Calculated properties

TiTaNb2C2 (space group P3m1) by DFT (PBEsol) (remark: without LO-TO splitting) => highest-frequency Γ mode without LO–TO splitting 653 cm-1
CaPdAl (space group P4/nmm, #129) by r2SCAN meta-GGA => intrinsic resistivity at 300 K 15 μΩ-cm
AgCuHgGeS$_{4}$ (space group I$\bar{4}$, #82) by AM05 => average volume per atom 21 Å³/atom
Ga$_{2}$Al (space group P4/mmm, #123) by SCAN (remark: doubtful) => electronic density of states near the Fermi level (within about 0.2 eV) 0.391 states/eV per atom
NaSr$_{2}$LaSe$_{4}$ (space group P2/m, #10), biaxial ε$_{∥}$ = -0.5%, (001) plane by DFT (PBEsol) => lowest zone-center optical phonon frequency (negative if imaginary) 61.32 cm-1, mean electronic dielectric constant ε$_{∞}$ 5.898, zero-frequency electronic refractive index (directional average) 2.429
LuY$_{4}$ (space group I4/m, #87) by r2SCAN meta-GGA => basal-plane resistivity due to electron-phonon scattering at room temperature 79.38 μΩ-cm, phonon resistivity ρ$_{ph}$ parallel to c at room temperature 64.12 μΩ-cm, λ$_{e}$-ph 0.778, electron mean free path at room temperature 1.791 nm
Mn3Sn (space group Pm-3m) by HISS (remark: not the ground state) => average volume per atom 20 Å³/atom [measured: Mn3Sn (P63/mmc): volume = 15.77 Å³/atom (diffraction)]
SnHfO$_{3}$ (space group R3m, #160) by PET-MAD-S 1.6+D3(BJ) (machine-learned potential) => lowest zone-center optical phonon frequency (negative if imaginary) 129.4 cm-1, orientation-averaged phonon thermal conductivity at room temperature 5.409 W m⁻¹ K⁻¹, basal-plane (⊥ c) lattice thermal conductivity at room temperature 6.069 W m⁻¹ K⁻¹, phonon thermal conductivity along the c-axis at room temperature 4.087 W m⁻¹ K⁻¹, κ$_{l}$,avg (300 K, no isotope scattering) 5.445 W m⁻¹ K⁻¹
Pb$_{2}$O$_{3}$ (lead sesquioxide) (space group P2$_{1}$/c, #14) by r2SCAN meta-GGA => ε(0) 26 [measured: static permittivity = 15 (powder, 300 K, dielectric measurement)]
Nb2Co (space group I4/mcm), -3% biaxial strain in the (110) plane by PET-OMAD-S (machine-learned potential) (remark: without LO-TO splitting) => highest-frequency Γ mode without LO–TO splitting 308 cm-1
CsAcSeTe (space group R3m, #160), -2.4% strain along [0001], no Poisson relaxation by DSH => calculated smallest direct gap 3.704 eV
NiSi2 (space group Fm-3m), +1.5% biaxial strain in the (110) plane by GFN1-xTB (tight binding) => strain energy 1.840 meV atom⁻¹, average in-plane normal stress (+ tensile, − compressive) 1.184 GPa
Sr$_{2}$MgCu (space group P4mm, #99), in the Sr$_{2}$MgAg lattice by HSE06 hybrid DFT => calculated energy gap 0.0 eV
CdInPS (space group R3m, #160), -2.4% axial strain in the [0001] direction by r2SCAN meta-GGA => calculated smallest direct gap 1.250 eV
TlSbF$_{6}$ (thallium hexafluoroantimonate) (space group C2/m, #12), biaxial ε$_{∥}$ = +1%, (001) plane by sX-LDA => calculated smallest direct gap 5.021 eV
MgZr2Al (space group P4/mmm) by PET-OMAD-S (machine-learned potential) => bulk modulus B$_{0}$ 81 GPa